delafossite PdCoO2 by r2SCAN => bulk resistivity at room temperature 4.9 uOhm cm; vs measured: resistivity 2.6 μΩ cm (delafossite, in the basal plane, 300 K, transport)
YBaTe2 in R-3m by PBEsol => bulk resistivity at room temperature 27.2 uOhm cm
Ru5Mo3 in P-6m2 by r2SCAN => bulk resistivity at room temperature 22.6 uOhm cm
Pt2Ta in Cmcm by r2SCAN => bulk resistivity at room temperature 22.7 uOhm cm
In2Mg6N in P4/mmm by r2SCAN => bulk resistivity at room temperature 13.0 uOhm cm
Al3InN2As2 in P3m1, (11-20) plane strained biaxially by +0.5% by PBEsol (remark: doubtful) => bulk resistivity at room temperature 55.3 uOhm cm
ScZn2 in P-62m by PBEsol => bulk resistivity at room temperature 38.7 uOhm cm
AuCu2 in Cmcm by r2SCAN => bulk resistivity at room temperature 3.5 uOhm cm
V3Nb3Ir2 in R32 by r2SCAN => bulk resistivity at room temperature 23.7 uOhm cm
PtGeSi in P4/nmm by r2SCAN => bulk resistivity at room temperature 20.7 uOhm cm
In3CdBa in I4mm by r2SCAN => bulk resistivity at room temperature 24.5 uOhm cm
PdPt5 in P4/mmm by PBEsol => bulk resistivity at room temperature 9.3 uOhm cm
V4Al3 in I4/mmm by PBEsol => bulk resistivity at room temperature 19.7 uOhm cm
Nb2Ti in Fd-3m, using the TiW2 cell parameters by PBEsol (remark: doubtful) => bulk resistivity at room temperature 63.7 uOhm cm
B20 PtAl in P213 by PBEsol => bulk resistivity at room temperature 23.9 uOhm cm; vs measured: resistivity 51 μΩ cm (cubic chiral B20 (FeSi type), single crystal, 300 K, electrical transport)
NbP2 in Immm by PBEsol (remark: doubtful) => bulk resistivity at room temperature 61.3 uOhm cm